With hybrid DFT (HSE06), we obtain for K₄SnPbSe₂Te₂ in #6 a mean nearest-neighbour (NN) separation for lead of 2.691 angstrom and a mean nearest-neighbour (NN) separation for tin of 2.572 angstrom. With DFT (PBEsol), we obtain for a (010) slab of Au₄Cu₅Zn in #12 (slab thickness = 7.7 Å) a work function φ of 4.84 eV. With hybrid DFT (HSE06), we obtain for CsRbK₂Pt₂Te₄ in #5 an incompressibility of 23 GPa. Calculations on a (010) slab of K₂PbSeTe in #11 (slab thickness = 6.8 Å) with HSEsol yield a valence band maximum below the vacuum level of 4.31 eV. In experiments on GeS (Pnma), the electron affinity is 4.11 eV (photoemission ionisation energy minus band gap). With DFT-LDA, we obtain for a sheet of orthorhombic GeS in Pnma (2 layers) an EA of 3.81 eV. Experimentally, LaFeO3 (Pnma) has an ordered moment of 4.4 μB (for Fe, 110 K, neutron powder diffraction). Calculations on LaFeO3 in R-3c with DFT (PBEsol) yield a density of states within about 0.2 eV of the Fermi energy of 0.535 states/eV per atom, a spin polarization near the Fermi level of -62.51 % and a maximum site-projected spin moment of 2.499 μB. Calculations on Fe₂PtPdSi₂ in #99 with HSE12s yield a density of states within about 0.4 eV of the Fermi energy of 0.387 states/eV per atom, a spin polarization near the Fermi level of -17.09 % and a maximum site-projected spin moment of 3.365 μB. With DFT (PBEsol), we obtain for neutral W_Pd in WPd₁₂ in #204 (26-atom host supercell, W-rich regime) a defect formation energy of 0.09 eV. Calculations on neutral v_Al (site 1 of 2) in In₄GaAl₂P₇ in #44 (28-atom host supercell) with r2SCAN+rVV10 yield a total magnetic moment per cell of 1 μB and a maximum site-projected spin moment of 0.200 μB. With N12, we obtain for a (100) slab of Mg₂HgZnSe₄ in #121 (slab thickness = 14.8 Å) (remark: doubtful: it includes the strain energy of another functional's geometry) a surface formation energy of 0.63 J m-2. With rVV10, we obtain for CrPd₂O₆ in #12 a Voigt–Reuss–Hill shear modulus of 37.98 GPa, an isotropic Young's modulus in the Voigt–Reuss–Hill (VRH) scheme of 97.79 GPa, a maximum site-projected spin moment of 1.790 μB and a ν (Hill average) of 0.287. With DFT (r2SCAN), we obtain for neutral v_Sc (6-fold site) in Sc₂CoSi₂ in #12 (30-atom simulation cell, with respect to the elemental phases) a defect formation energy of 3.19 eV. Calculations on Sb substituting for Mg (4-fold site) in Mg2TiO4 in P4122 (1 in 8) with DFT (r2SCAN) yield a substitutional energy of 6.20 eV. Calculations on neutral v_P in BaGeP₂ in #122 (32-atom simulation cell, with respect to the elemental phases) with DFT (r2SCAN) yield a defect formation energy of 1.41 eV. Calculations on neutral v_Se (site 2 of 2) in AsSeS in #1 (36-atom simulation cell, with respect to the elemental phases) with r2SCAN+D4 yield a defect formation energy of 0.25 eV. With N12, we obtain for a (100) slab of BaGa₃Al in #107 (slab thickness = 9.1 Å) a density of states within about 0.2 eV of the Fermi energy of 0.545 states/eV per atom. With hybrid DFT (HSE06), we obtain for a (010) slab of In₅AsSb₄ in #8 (slab thickness = 4.6 Å) a computed direct gap Eg,dir of 1.952 eV. Calculations on neutral v_Pu (15-fold site) in PuB₂C in #166 (24-atom simulation cell, with respect to the elemental phases) with MACE-MPA-0 (machine-learned potential) yield a defect formation energy of 4.17 eV. With DFT (r2SCAN), we obtain for As_Ge (site 1 of 2) in SrGe₂ in #166 (on 1 of 16 sublattice sites) an a-axis lattice constant of 4.125 angstrom, a unit-cell edge length c of 31.83 angstrom, a mean dopant–neighbour distance over the 3 closest atoms of 2.652 angstrom and a ΔV_atom/V_atom of 0.205 %. Calculations on Au substituting for Zn in Y2Pd4ZnSi3 in P-4m2 (1 in 4) with r2SCAN-L yield a density of states within about 0.4 eV of the Fermi energy of 0.548 states/eV per atom. With PET-OMat-S+D3(BJ) (machine-learned potential), we obtain for Sc₂VAsO₈ in #119 a volume per atom of 11.9 Å^3/atom. With vdW-DF2, we obtain for Au_Pt (4-fold site) in Ca₂TaPt₃Si₄ in #21 (on 1 of 9 sublattice sites) a substitutional energy of 1.15 eV. Calculations on neutral v_Mg (8-fold site) in Mg₄Au₃Ga in #123 (32-atom simulation cell, with respect to the elemental phases) with DFT (PBEsol) (remark: doubtful) yield a defect formation energy of 1.73 eV. Calculations on a neutral Mg vacancy (13-fold site) in Mg5Rh2Pt in Pbam (32-atom cell, from the pure elements) with DFT-LDA (remark: doubtful: it includes the strain energy of another functional's geometry) yield a defect formation energy of 2.66 eV.